cubic tin telluride was studied in HSE06, where its calculated lowest direct band-gap energy E_dir equals 0.269 eV. When it is measured, the band gap is 0.3 eV (rock-salt, 0 K, direct).

LiNbO3-type MgTiO3 [R3c] was studied in PBE, where its calculated lowest direct band-gap energy E_dir equals 3.573 eV. When MgTiO3 (R-3) is measured, the band gap is 3.7 eV (298 K).

Within HSE06, rhombohedral Sn3Ge3As8 [R3] (remark: doubtful: the step to a band edge, which was taken from another method's bands, may not hold here) is found to have a calculated lowest direct band-gap energy E_dir of 0.370 eV.

Within LDA, monoclinic HfZrSe4 (hafnium zirconium selenide) [Pc] is found to have a calculated lowest direct band-gap energy E_dir of 0.650 eV.

monoclinic Ga5AlN6 (gallium aluminum nitride) [Cm] (under uniaxial strain of -2.4% in the [010] direction) was studied in PBE, where its calculated lowest direct band-gap energy E_dir equals 1.989 eV.

Within PBEsol, a sheet of SnPtS4 (tin platinum sulfide) is found to have a calculated lowest direct band-gap energy E_dir of 1.760 eV.

monoclinic LiAu7O4 (lithium gold oxide) [C2/m] was studied in PBEsol, where its calculated lowest direct band-gap energy E_dir equals 0.437 eV.

monoclinic SnGe3Si2N8 [Pm] (+1% isotropic strain within the (001) plane) was studied in HSE06@PBE, where its calculated lowest direct band-gap energy E_dir equals 3.558 eV.

Within PBEsol+D3(BJ)+SOC, trigonal Al2BAs3 [P3m1] (keeping the Ga2BAs3 lattice) is found to have a calculated lowest direct band-gap energy E_dir of 0.205 eV.

Within HSE06@PBE, SnO2 [P3221] is found to have a calculated lowest direct band-gap energy E_dir of 3.292 eV. Measurements on SnO2 (tetragonal, P42/mnm) find a band gap of 3.6 eV.

Within PBEsol, hexagonal Ba3BPO3 [P6_3/mmc] is found to have a calculated lowest direct band-gap energy E_dir of 1.658 eV.

Within vdW-DF-cx, tetragonal Li4NaF5 (lithium sodium fluoride) [I4/mmm] is found to have a calculated lowest direct band-gap energy E_dir of 7.706 eV.

Within HSE06@PBE, monoclinic silicon tetrabromide [P2_1/c] (+1% isotropic strain within the (100) plane) is found to have a calculated lowest direct band-gap energy E_dir of 5.439 eV.

delafossite AgTaN2 [R-3m] (+1% biaxial strain in the (11-20) plane) was studied in PBEsol, where its calculated lowest direct band-gap energy E_dir equals 1.221 eV.

Within HSE06, GeSc2SeTe3 [Imm2] (+1.5% biaxial strain in the (100) plane) is found to have a calculated lowest direct band-gap energy E_dir of 1.122 eV.

ScPb2NbO6 [Pmm2] (+1.6% uniaxial strain along [010]) was studied in HSE03, where its calculated lowest direct band-gap energy E_dir equals 3.304 eV. Experimentally, unstrained ScPb2NbO6 (alloy, Pm-3m) has a band gap of 3.2 eV (optical absorption edge).